Computed values

formula; space group; functional; cell volume per atom [Å3/atom]; observed
wurtzite ZnSe; P63mc; PBE; 23.5; volume = 22.39 Å³/atom (diffraction)
monoclinic HfSnO4; C2/m; optB88-vdW; 14.4; -
monoclinic CoCu3; C2/c; MEAM (force field); 11.8; -
CsCl-type RuSi; Pm-3m; PBEsol; 12.4; -
monoclinic ordered PdPtGe0.5Si1.5; Pm; PET-OMat-S (machine-learned potential); 15.6; -
orthorhombic ordered CdS0.75Te0.25; Pmm2; Stillinger-Weber (force field); 26.9; -
trigonal MgCd2Zn3S3Se3; P31m; PET-OMAD-S (machine-learned potential); 23.1; -
alpha-Ga2O3; -; PBEsol; 9.7; Ga2O3 (C2/m): volume = 10.44 Å³/atom (273 K, diffraction)
hexagonal RuIr; P-6m2; PBEsol; 13.7; -
orthorhombic CoPt2Cu; Pmmm; PBEsol; 13.1; -
trigonal ordered K2.5Na0.5Sb; P3m1; PET-OMAD-S (machine-learned potential); 39.8; -
cubic TaW3C4; Pm-3m; r2SCAN; 10.6; -
orthorhombic ordered Ta0.25Nb0.75O2; Cmmm; SevenNet-l3i5 (machine-learned potential); 12.3; -
monoclinic Ge2BiSbTe5; Cm; MACE-MPA-0 (machine-learned potential); 33.2; -
tetragonal Ga2AlAs3; I-4m2; PBE; 23.9; -
GeS2; P42/nmc; PBE+D3; 22.9; GeS2 (I-42d): volume = 22.88 Å³/atom (diffraction)